Within LAK, CuAu-ordered InGaP2 (remark: doubtful: it includes the strain energy of another functional's geometry) is found to have a mixing energy relative to InP and GaP in the F-43m structure of 30.95 meV/atom.

Within PBE+D3(BJ), a 2D sheet of rhombohedral SbInSeTe2 [R3m, no. 160] (2 monolayers) (remark: doubtful) is found to have an EA of 4.23 eV.

orthorhombic TiNiGe2 [Pmn21, no. 31] was studied in MACE-MPA-0 (machine-learned potential), where its wavenumber of the lowest-lying optical phonon at the Brillouin zone centre (negative if imaginary) equals 49.98 1/cm.

scheelite-type NaO4I(001) surface (5.9 Å slab) was studied in DFT (r2SCAN), where its mean distance to the closest neighbouring atom equals 1.879 Å, its extent of the slab's atomic coordinates along the surface normal equals 4.948 Å and its minimum interatomic distance equals 1.769 Å.

Within rev-vdW-DF2, trigonal NbWS3Te [P3m1, no. 156] (with +0.8% equibiaxial strain parallel to (0001) in the ordered crystal's frame) is found to have a unit-cell parameter a of 3.338 Å and a c-axis length of 12.54 Å.

Within DFT (r2SCAN), the (010) surface of AlH3 [Pnnm] (11.1 Å film) is found to have an EA of 3.16 eV.

Within DFT (PBEsol), the (11-20) surface of ZnGeN2 [R3m] (4.8 Å film) is found to have a surface energy of 1.46 J/m^2.

Within PW91, the (100) surface of HfTiSi2 [Pmn21] (9.2 Å film) (remark: doubtful: it includes the strain energy of another functional's geometry) is found to have a surface energy of 1.84 J/m^2.

Neutral antisite silicon on the platinum sublattice in orthorhombic platinum silicide (32-atom supercell) was studied in DFT (PBE), where its DOS near E_F (about ±0.4 eV) equals 0.296 states/eV per atom.

A neutral iodine vacancy in vacancy-ordered double perovskite cesium hexaiodostannate (supercell size: 36 atoms, reference: pure elements) was studied in DFT (PBEsol), where its formation energy equals 0.72 eV.

Within DFT (LDA), NiAs-type magnesium telluride(10-10) surface [P63/mmc, no. 194] (14.7 Å slab) is found to have a calculated band-gap energy of 1.23 eV. Experimentally, bulk MgTe (F-43m) has a band gap of 3.6 eV.

Within DFT (r2SCAN), magnesium-site mercury (site 4 of 4) in hexagonal MgS (magnesium sulphide) [P63mc, no. 186] (substitution level 1/24) is found to have a unit-cell parameter a of 4.014 Å, a c-axis length of 26.16 Å, a ⟨d_NN⟩ (dopant site, 4-fold coordination) of 2.561 Å and a change in average atomic volume of 0.559 %.